DFT results

Q: What does HSE give for monoclinic FePSe (P2₁/c)?
A: The V/N is 14.1 Å3/atom.

Task: estimate the rev-vdW-DF2 result for trigonal Ti₃SeTe₅ (P3m1).
Answer: V/N 25.7 Å3/atom

Task: estimate the SevenNet-0 (machine-learned potential) result for MgTiFe4 (F-43m) (+0.5% uniaxial strain along [111]).
Answer: V/N 12.9 Å3/atom

Task: estimate the HSE result for monoclinic La₄Y₂Ge₃Se₃ (C2/m).
Answer: V/N 28.3 Å3/atom

Task: estimate the HSE result for tetragonal CaFe₂Si₂ (I4/mmm) (under uniaxial strain of -3% in the [001] direction, other dimensions fixed).
Answer: theoretical band gap 0.00 eV

Q: What does MACE-MPA-0 (machine-learned potential) give for BaPb2Ag3O6 (C2/m)?
A: The V/N is 17.0 Å3/atom.

Task: estimate the HSE result for monoclinic MnGeSe₄ (P2/m) (AFM stacking of FM (010) layers).
Answer: theoretical band gap 0.00 eV

Task: estimate the TPSS result for cubic Ir₂Si (Fm3̄m) (remark: doubtful: it includes the strain energy of another functional's geometry).
Answer: formation energy per atom -0.43 eV per atom

Task: estimate the GGA-PBEsol result for cubic RbVN₂ (Fd3̄m) (remark: doubtful).
Answer: hole conductivity effective mass (directional harmonic mean) 0.252 m_e

Q: What does DFT-LDA give for tetragonal La₂InO₂ (I4/mmm) ((001) in-plane biaxial strain of -1.6%)?
A: The N(E) within ~0.2 eV of EF is 0.825 states/eV per atom.

Task: estimate the HSE result for trigonal Ca₃Mg₆BiSb₂As₃ (P31m).
Answer: formation energy per atom -0.91 eV per atom

Q: What does SCAN+rVV10 give for tetragonal titanium monotelluride (I4₁md)?
A: The V/N is 20.6 Å3/atom.
Experiment gives TiTe (P63/mmc) a volume of 20.34 Å³/atom (diffraction).

Q: What does r²SCAN give for orthorhombic MnFe₃PtNi (Pmm2)?
A: The magnetic moment per atom is 2.28 μB/atom.

Q: What does PET-OMat-S (machine-learned potential) give for Ru2PtNiSi4 (Amm2)?
A: The V/N is 13.3 Å3/atom.

Task: estimate the r²SCAN result for monoclinic zirconium molybdate (C2/m) (under uniaxial strain of +1.6% in the [001] direction).
Answer: electron effective mass m* 1.01 m_e

Task: estimate the GGA-PBEsol result for monoclinic FeCo₆Pt₇ (C2/m) ((001) in-plane biaxial strain of +3%).
Answer: V/N 13.4 Å3/atom

Task: estimate the GGA-PBEsol result for K4SnPb3Br12 (I4/m).
Answer: hole conductivity effective mass (directional harmonic mean) 0.195 m_e

Q: What does r2SCAN+SOC give for YTi3N4 (P63/mmc) (on the lattice of YHf3N4)?
A: The N(E) within ~0.4 eV of EF is 0.465 states/eV per atom.

Q: What does r²SCAN give for hexagonal ScPt₅ (P6/mmm)?
A: The formation energy per atom is -0.54 eV per atom.

Task: estimate the HSE result for hexagonal Na₂Cd₂GeSn (P6̄m2).
Answer: N(E) within ~0.2 eV of EF 0.222 states/eV per atom

Task: estimate the PET-OMAD-S (machine-learned potential) result for CaCu2Al (P63/mmc).
Answer: modulus of rigidity (Hill average) 30.37 GPa, Young's modulus (Voigt–Reuss–Hill average) 76.50 GPa, c11 148.6 GPa, c12 49.56 GPa, c13 18.90 GPa and c33 61.51 GPa

Task: estimate the HISS+SOC result for delta′-niobium nitride (P6₃/mmc) (under uniaxial strain of -1.5% in the [112̄0] direction).
Answer: theoretical band gap 0.00 eV
Experimentally, unstrained NbN (δ, cubic, Fm-3m) has a band gap of 0 eV (a metal, no gap).

Q: What does SevenNet-l3i5 (machine-learned potential) give for orthorhombic ThTeF₂ (Pmmn) (remark: doubtful: it relaxed to a cell whose proportions differ from the given one's by over 8%)?
A: The V/N is 19.8 Å3/atom.

Task: estimate the GGA-PBEsol result for tetragonal Ba₂Pd₄AuSb₃ (P4̄m2).
Answer: N(E) within ~0.2 eV of EF 0.485 states/eV per atom